Computed values

SevenNet-l3i5 (machine-learned potential) predicts that AgCu₂Al in P3m1, No. 156 (at 2.5 gigapascals) has a volume of 13.8 Å³/atom.

PBEsol predicts that Ba3Hf2TiO9 in P4/mmm has a volume of 13.9 Å³/atom.

LDA gives NaCl-type YSb a volume of 27.8 Å³/atom. As measured, it has a volume of 29.28 Å³/atom (diffraction).

rigid-ion Morse (force field) predicts that NiCoO₂ in R-3m, No. 166 has a volume of 13.2 Å³/atom.

Tersoff (force field) predicts that Ge-IV has a volume of 21.0 Å³/atom. Measurements on Ge (Fd-3m) find a volume of 22.64 Å³/atom (298 K, diffraction).

PBEsol predicts that Pb₃ZrHf₂O₉ in Amm2, No. 38 has a volume of 14.2 Å³/atom.

PBE predicts that CaTaVO₆ in F-43m, No. 216 has a volume of 12.7 Å³/atom.

PBE predicts that NbSiGeC in R3m, No. 160 has a volume of 17.1 Å³/atom.

PBE gives Ti3Bi in P63/mmc (+1% biaxial strain in the (0001) plane) a volume of 19.1 Å³/atom.

MACE-MPA-0 (machine-learned potential) predicts that Ba₂TiSnO₆ in Pmm2, No. 25 has a volume of 14.0 Å³/atom.

LDA predicts that ordered CuI₀.₂₅Cl₀.₇₅ in P-43m, No. 215 (-3% isotropic strain within the (111) plane) has a volume of 19.2 Å³/atom.

PBE predicts that ScGa2AlO6 in P-6m2 has a volume of 10.9 Å³/atom.